Calculated properties

Q: What does AM05 give for La3O6Sc (R3, No. 146)?
A: The volume is 15.5 A^3/atom.

Q: What does GGA-PBE give for the (11-20) surface of InAlPSb (P3m1) (6.5 Å film)?
A: The VBM depth below vacuum is 5.13 eV.

Q: What does r²SCAN give for the (11-20) surface of CaCd2P2 (P-3m1) (6.5 Å film)?
A: The VBM depth below vacuum is 4.63 eV.

Task: estimate the PBE+D3(BJ) result for Hf2S8SnTi (Cm, No. 8).
Answer: volume 21.1 A^3/atom

Q: What does rev-vdW-DF2 give for the neutral point defect V_{Se} (site 3 of 4) in a sheet of GeSb2Se4 (28-atom cell, from the pure elements)?
A: The ΔEf is 1.67 eV.

Measurements on Cl9Cs3Sb2 (P321) find an optical gap of 2.86 eV (single crystal, 295 K, UV-vis absorption edge).
Task: estimate the DFT-LDA result for alpha-Cl9Cs3Sb2 (P321, No. 150).
Answer: calculated max. energy gap near EF 1.969 eV and calculated electronic gap between occupied and empty levels 1.969 eV

Task: estimate the DFT-LDA result for a Co2GeSi(1 0 0) slab (P2_1, No. 4) (13.6 Å film).
Answer: E_vac − EF 4.81 eV

In the lab, GaP (F-43m) shows a volume of 20.24 Å³/atom (diffraction).
Q: What does GGA-PBE give for 3C-GaP?
A: The volume is 20.8 A^3/atom.

Task: estimate the GGA-PBE result for a neutral Br-on-Sr antisite in SrBr2 (Pnma) (24-atom cell, Br-rich).
Answer: ΔEf 0.76 eV

Q: What does PET-MAD-S 1.6 (machine-learned potential) give for a Ba2N(10-11) slab (R-3m, No. 166) (13.4 Å film)?
A: The surface energy per unit area is 0.31 J/m2.

Task: estimate the HSE06@PBE result for a baddeleyite-type NOTa(0 1 0) slab (7.6 Å film).
Answer: VBM depth below vacuum 4.07 eV

Q: What does r²SCAN give for C5Ti8 (R-3m, No. 166)?
A: The average DOS within approximately ±0.4 eV of the Fermi level is 0.469 states/eV per atom.

Q: What does rSCAN give for Ge3Si2C (P3m1)?
A: The average DOS within approximately ±0.4 eV of the Fermi level is 0.077 states/eV per atom.

Task: estimate the GGA-PBE result for In substituting for Si (site 3 of 3) in Pt4GeSi3 (Pm) (16.7% In).
Answer: average DOS within approximately ±0.4 eV of the Fermi level 0.253 states/eV per atom

Task: estimate the GGA-PBEsol result for a vanadium atom occupying a Nb lattice site in C2NbTa (R-3m, No. 166) (1 in 7).
Answer: lattice constant a 3.132 angstrom, lattice parameter c 15.34 angstrom, average bond length at the dopant site (6 nearest neighbors) 2.189 angstrom and change in average atomic volume -1.161 %

Q: What does vdW-DF-cx give for the point defect Li_{Be} (site 3 of 3) in Al4Be5Fe2 (C2/m, No. 12) (1 in 15)?
A: The average DOS within approximately ±0.4 eV of the Fermi level is 0.395 states/eV per atom.

In experiments on MoTe2 (P21/m), the formation enthalpy is -84 kJ/mol, or -0.2902 eV/atom (powder, 298.15 K, quoted from O'Hare and Hope).
Q: What does r2SCAN+rVV10 give for 3R-MoTe2?
A: The formation energy per atom is -0.30 eV atom⁻¹.

Q: What does LDA+SOC give for NbS4W (Pm, No. 6)?
A: The average DOS within approximately ±0.2 eV of the Fermi level is 0.445 states/eV per atom.

Task: estimate the LDA (VWN) result for Au3Pt5 (I4/mmm, No. 139).
Answer: average DOS within approximately ±0.4 eV of the Fermi level 0.946 states/eV per atom

Q: What does r²SCAN give for the (100) surface of LaRhGe3 (I4mm) (4.4 Å film)?
A: The average DOS within approximately ±0.2 eV of the Fermi level is 0.639 states/eV per atom.

Task: estimate the DFT-LDA result for MoTa3 (P4/mmm, No. 123).
Answer: ρ 16.03 g/cc, mean nearest-neighbor separation 2.780 angstrom, average distance between Mo and its 8 nearest neighbours 2.780 angstrom and average distance between Ta and its 8 nearest neighbours 2.780 angstrom

Task: estimate the PET-OMat-S (machine-learned potential) result for Fe substituting for W in WVS4 (P-6m2) (1 in 4) (remark: doubtful: it includes the strain energy of another functional's geometry).
Answer: substitutional energy 2.30 eV

Q: What does GGA-PBEsol give for PdSn4 (Ccce, No. 68)?
A: The average DOS within approximately ±0.2 eV of the Fermi level is 0.337 states/eV per atom.

Task: estimate the r²SCAN result for a neutral H interstitial in Ga3Sb2As (Imm2) (30-atom cell).
Answer: maximum host-atom displacement 0.519 angstrom